Computed values

Crystal  Symmetry  System  Functional  Remark  Result  measured
chalcopyrite ZnGeP2  I-42d  Pb substituting for Zn, 1 in 8  HSE06  -  theoretical widest gap near the Fermi level 0.341 eV; theoretical gap between filled and empty levels 0.000 eV  undoped ZnGeP2 (I-42d): band gap = 2.2 eV
α-dititanium trioxide  -  Cu-on-Ti substitution, 1 in 16  r²SCAN  -  density of states within about 0.4 eV of the Fermi level 0.419 states/eV per atom  -
(101)-oriented Y₅RuIr₄ surface  P4/mmm, #123  13.3 Å film  r²SCAN  doubtful  density of states within about 0.2 eV of the Fermi level 0.519 states/eV per atom  -
ScCoNiGa  F4̄3m, #216  neutral antisite Sc on the Ga sublattice, 32-atom cell, from the pure elements  PET-OMat-S (machine-learned potential)  -  defect formation energy 0.68 eV  -
(001)-oriented ScPtAl surface  Pnma, #62  15.0 Å film  PBEsol  -  surface energy 1.77 J/m2  -
(100)-oriented ScBiS₃ surface  P2₁/m, #11  6.1 Å film  HSE06  -  electron affinity 4.21 eV  -
HfV₆Ga₆  Immm, #71  neutral vacancy on the Ga sublattice (7-fold site), 26-atom cell  HSE06  -  density of states within about 0.4 eV of the Fermi level 0.598 states/eV per atom  -
AgCuAl₄  P3m1, #156  -  SevenNet-l3i5 (machine-learned potential)  -  energy of formation -0.01 eV/atom  -
cubic trihafnium tetranitride  -  Cu-on-Hf substitution, 1 in 12  r²SCAN  -  lattice constant a 6.710 Å; mean distance from the doped site to its 8 nearest neighbours 2.358 Å; change in volume per atom 0.131 %  -
La2Mn2CGe2  C2/m  (010) surface, 6.1 Å film  HSE06  -  theoretical band gap 0.00 eV  -
Sr₄SbBr₅  C2/m, #12  neutral antisite Sb on the Br sublattice (site 2 of 3), 30-atom cell, from the pure elements  MACE-MPA-0 (machine-learned potential)  -  defect formation energy 3.59 eV  -
(110)-oriented Zr₄PtCu surface  P4/mmm, #123  4.6 Å film  r²SCAN  -  surface energy 1.75 J/m2  -
(001)-oriented Sc₂Ta₃C₄ surface  C2/m, #12  6.9 Å film  r²SCAN  -  density of states within about 0.2 eV of the Fermi level 0.571 states/eV per atom  -
(100)-oriented Na₄OI₂ surface  I4/mmm, #139  4.6 Å film  MS-PBEl  -  electron affinity 1.71 eV  -
X1-lanthanum monosilicate  -  Sr-on-La substitution (7-fold site), 1 in 8  r²SCAN  -  substitution energy 4.03 eV  -
BeGeN₂  -  (110) surface slab, about 7 Å thick (on the ordered crystal's own axes), with Cd for the outermost Be  HISS+SOC  -  theoretical band gap 2.14 eV  -
ordered Mg₀.₅Hg₀.₂₅Zn₀.₂₅S  I4̄2m, #121  -  HSE06  -  volume 22.7 Å³/atom  -
(112̄0)-oriented strontium tin oxide surface  R3̄c, #167  8.6 Å film  HSE06  -  ionization energy 7.11 eV  SrSnO3 (Pnma): ionisation energy = 7.923 eV (film, 11 nm, in situ UPS)
(010)-oriented Cu₃Nb₂O₈ surface  P1̄, #2  14.4 Å film  HSE06  not the ground state  largest spin moment on one atom 0.760 μB  -
(010)-oriented LaCO surface  C2/m, #12  4.0 Å film  r²SCAN  -  electron affinity 1.17 eV  -
(110)-oriented WMo₂Co₂ surface  I4mm, #107  10.9 Å film  r²SCAN  -  net moment 0.48 μB/atom  -
ScPt₂Si₂  P4/nmm, #129  Sb-on-Si substitution (4-fold site), 1 in 16  N12  -  density of states within about 0.4 eV of the Fermi level 0.455 states/eV per atom  -
ordered Hf₀.₂₅Zr₀.₇₅N  P6̄m2, #187  -  HSE06  -  density of states within about 0.4 eV of the Fermi level 0.202 states/eV per atom  -
Na₅MoNO₄  Cmcm, #63  Ge-on-N substitution, 1 in 4  HSE06  doubtful: the run may have ended in a false, metastable or unconverged electronic or spin state  theoretical widest gap near the Fermi level 1.319 eV; theoretical gap between filled and empty levels 0.000 eV  -
(110)-oriented Au₂GeBi₂ surface  P1̄, #2  7.7 Å film  PBEsol+D3(BJ)  -  density of states within about 0.2 eV of the Fermi level 0.400 states/eV per atom  -
(100)-oriented ordered In₀.₂Al₀.₈P₀.₂Sb₀.₈ surface  I4̄, #82  19.2 Å film  WC  -  electron affinity 4.22 eV  -
ZrNiBi  Cmcm, #63  2D form, 2 layers  r2SCAN+D3(BJ)  -  density of states within about 0.2 eV of the Fermi level 0.540 states/eV per atom  -
Au₂In  -  (101) surface slab, about 9 Å thick, with Cu for the outermost In  r²SCAN  doubtful  density of states within about 0.2 eV of the Fermi level 0.184 states/eV per atom  -
(100)-oriented Y₃Sc₂InN₆ surface  C2/m, #12  15.0 Å film  HSE06  -  theoretical band gap 1.22 eV  -
(101̄0)-oriented Ba₂Pt₂Al surface  R3̄m, #166  5.0 Å film  PBEsol  doubtful: the cells may differ in a second way, such as a distortion that only some of them made, so their differences needn't come from the stated change  distance between the film's outermost nuclei 4.770 Å  -
H₄MnPO₅F  P1̄, #2  neutral vacancy on the H sublattice (site 4 of 4), 24-atom cell  LDA+U  -  net spin moment of the cell 9 μB; largest spin moment on one atom 4.653 μB  -
ordered Zr₀.₅Ti₀.₅I₂  Cm, #8  2D form, 1 layer  LDA  -  electron affinity 3.82 eV  -